Calculated properties

At the PBEsol level, the manganese gallium selenide MnGa2Se4 (space group I-4) ((001) in-plane biaxial strain of -1.2%) (remark: without LO-TO splitting) shows a highest phonon wavenumber at q = 0 (without LO–TO splitting) of 249 1/cm. Experimentally, unstrained MnGa2Se4 (I-4) has a highest zone-centre phonon of 255.3 cm⁻¹ (single crystal, 295 K, polarised Raman).